HSEsol predicts that monoclinic Cd3Sn3Se5Te (space group No. 12) (in the unit cell of Pb3Sn3Se5Te) has a theoretical band gap of 0.0 eV.
optB88-vdW gives tetragonal NbRuIr2 (space group No. 123) a volume of 15 Å³/atom.
MS-PBEl predicts that Mg2CdY3Cu3 (space group Amm2) has a density of states within about 0.2 eV of the Fermi level of 0.776 states/eV per atom.
mTASK gives tetragonal ordered Mg0.25Cd0.75S (space group No. 115) a theoretical smallest direct gap of 3.437 eV.
MACE-MPA-0 (machine-learned potential) gives Ba4Pd (space group Fdd2) a shear modulus (Hill average) of 6.41 GPa, a Young's modulus (Hill average) of 16.38 GPa, a Poisson's ratio (Hill average) of 0.277, a longitudinal speed of sound in a polycrystal of 2.284 km/s, a transverse speed of sound in a polycrystal of 1.268 km/s and an elastic Debye temperature of 110.8 K.
r2SCAN predicts that orthorhombic InGa3Al2N6 (space group No. 21) (-2% (001) biaxial strain) (remark: without LO-TO splitting) has a highest zone-center phonon frequency of 741 cm-1.
HSE06 gives cubic Ba3WO6 (space group No. 225) (at a pressure of 10 GPa) a mean electron effective mass of 0.62 m_e.
SevenNet-0 (machine-learned potential) gives Zr6O2N (space group P-31m) (on the lattice of Zr6C2N) a bulk modulus of 138 GPa.
SevenNet-0 (machine-learned potential) gives rhombohedral Sr8Ir4Fe3Co (space group No. 160) a volume of 33 Å³/atom.
B1WC gives tetragonal Cu2CdGeTe4 (space group No. 121) (uniaxially strained by +2% along [001]) a theoretical smallest direct gap of 0.617 eV.
In the lab, unstrained BiSe (Fm-3m) shows a volume of 26.87 Å³/atom (diffraction). GFN1-xTB (tight binding) predicts that nevskite (BiSe) (space group P-3m1) (+1.5% uniaxial strain along [1-100]) has a volume of 27 Å³/atom.
PBEsol+DMFT predicts that tetragonal Mn2Co4SiGe (space group No. 123) has a largest lasting moment of a d shell in the paramagnet of 3.400 μB and a largest instantaneous moment of a d shell of 3.578 μB.